* sphalerite ZnSe (110), film 11.8 angstroms in thickness: revPBE E_vac − E_CBM 3.49 eV; vs experiment: electron affinity 4.12 eV ((110) face, photoemission ionisation energy minus band gap)
* ordered Sc0.5Ga0.5N (11-20) [P3m1], film 8.4 angstroms in thickness: PW91 E_vac − E_CBM 2.57 eV
* InGaN2 [I-42d], (110) surface, 3.4 Å film: PBEsol E_vac − E_CBM 4.01 eV
* ordered W0.5Mo0.5O3 [Amm2], freestanding sheet, 1L: LDA (remark: doubtful) E_vac − E_CBM 8.30 eV
* H4SnN2F2 [C2/m], sheet, 1 layer: HSE06@PBE E_vac − E_CBM 1.87 eV
* PtS2, freestanding sheet: rSCAN E_vac − E_CBM 4.72 eV
* Ga3NPAs (11-20) [P3m1], film 5.6 angstroms in thickness: PBE E_vac − E_CBM 4.37 eV
* PbS, film, in (001) orientation,, roughly 15 angstroms thick: HSE06 E_vac − E_CBM 3.27 eV